First-principles data

Al6PAs3Sb2 (space group Pm, no. 6) by GGA-PBEsol => incompressibility 66 GPa
AlWO4 (space group C2/m, no. 12) by GGA-PBEsol => volume 10 Å^3/atom; vs experiment: volume = 9.78 Å³/atom (diffraction)